AgAsSe3F6 (C2/m): calculated and measured properties

Volume: calculated: r2SCAN+rVV10 16.69 Å³/atom | experiment: 17.28 Å³/atom (173 K, diffraction)